Computed values

* Ga2SeS, neutral S antisite on the Se site (S_{Se}) in a sheet, supercell size: 32 atoms: PBE+D3 E_vac − E_CBM 4.08 eV
* cubic gallium monoarsenide (110), 22.0 Å slab: HSE06@PBE E_vac − E_CBM 3.78 eV; vs measured: electron affinity 4.07 eV (single crystal, (110) face, photoelectric threshold minus gap)
* Al2SeS in R3m, sheet, 1-layer-thick film: PBE+D3 (remark: doubtful) E_vac − E_CBM 4.06 eV
* hexagonal lanthanum trichloride (0001), 6.5 Å slab: HSE E_vac − E_CBM 2.24 eV
* Bi2InSbS2Te4 in Pm, sheet, 3 layers: vdW-DF-cx (remark: doubtful) E_vac − E_CBM 4.55 eV
* zinc-blende copper monochloride (110) in F-43m, 5.6 Å slab: GGA-PBE E_vac − E_CBM 3.79 eV
* orthorhombic SrSnO3 in Pnma, (100) surface, 8.7 Å film: GGA-PBEsol E_vac − E_CBM 4.59 eV
* β-gallium sesquioxide (100) in C2/m, 6.0 Å slab: GGA-PBEsol E_vac − E_CBM 4.87 eV; vs measured: electron affinity 4 eV (single crystal, (100) face, photoemission spectroscopy)
* scheelite-type CaZnF4 (001), 11.0 Å slab: LDA E_vac − E_CBM 3.76 eV
* Sc2GaN3 (10-10) in P-3m1, 8.1 Å slab: rev-vdW-DF2 E_vac − E_CBM 3.66 eV
* GeSc2SeTe3 (100) in Imm2, 5.7 Å slab: GGA-PBEsol E_vac − E_CBM 4.23 eV
* B4 magnesium selenide (11-20), 10.6 Å slab: HSE06@PBE E_vac − E_CBM 3.09 eV
* HfZrTi2O8 in Imm2, (010) surface, 10.1 Å film: GGA-PBE E_vac − E_CBM 5.35 eV
* MgS2 (11-20) in R-3m, 7.9 Å slab: HSE E_vac − E_CBM 3.61 eV
* In2AlAs2Sb in Imm2, (010) surface, 8.6 Å film: HSE (remark: doubtful: the k-points may have missed a band edge, or a crossing of bands) E_vac − E_CBM 3.69 eV
* BiSbSeTe2 in R3m, sheet, 2 layers: PBE+D3 (remark: doubtful) E_vac − E_CBM 4.20 eV
* Ga6TeSe5, sheet: AM05 (remark: doubtful) E_vac − E_CBM 3.32 eV
* InGa2SbAs2 (11-20) in P3m1, 4.3 Å slab: GGA-PBE E_vac − E_CBM 3.75 eV
* osmium diselenide (010) in Pnnm, 6.0 Å slab: PW91 E_vac − E_CBM 4.94 eV
* InGaSSe in R3m, sheet, 2 layers: rSCAN (remark: doubtful) E_vac − E_CBM 4.56 eV
* Al2GaB3N3P3 (10-10) in P31m, 14.3 Å slab: r²SCAN E_vac − E_CBM 3.39 eV
* Cs2NiO2 (110) in I4/mmm, 6.2 Å slab: GGA-PBEsol E_vac − E_CBM 2.40 eV
* wurtzite ZnSe in P63mc, (10-10) surface, 7.0 Å film: r²SCAN E_vac − E_CBM 3.58 eV; vs measured: ZnSe (F-43m): electron affinity 4.09 eV (300 K)
* indium(II) telluride in P63/mmc, sheet, thickness of 2 layers: r²SCAN E_vac − E_CBM 3.96 eV
* MgCd2Zn3O6 (100) in C2, 5.1 Å slab: r²SCAN E_vac − E_CBM 4.03 eV
* GeSe2 in Fdd2, (010) surface, 22.1 Å film: r²SCAN E_vac − E_CBM 4.65 eV
* hexagonal-diamond germanium (10-10), hydrogen-terminated film, 10.4 Å thick: GGA-PBEsol E_vac − E_CBM 3.59 eV
* In3PAsSb in P3m1, (11-20) surface, 6.5 Å film: MS2 E_vac − E_CBM 4.60 eV
* trisilicon tetranitride, (0001) film, thickness of about 7 Å, with substitution of the outermost N by Sb: LDA E_vac − E_CBM 3.75 eV
* SnGeSb2Te5 (010) in Cm, 6.2 Å slab: HSE E_vac − E_CBM 3.77 eV
* WSeTe, neutral Se vacancy (V_{Se}) in a sheet, supercell size: 36 atoms: GGA-PBE E_vac − E_CBM 3.67 eV
* alpha-zinc diphosphide (001), 4.6 Å slab: HSE06@PBE E_vac − E_CBM 3.23 eV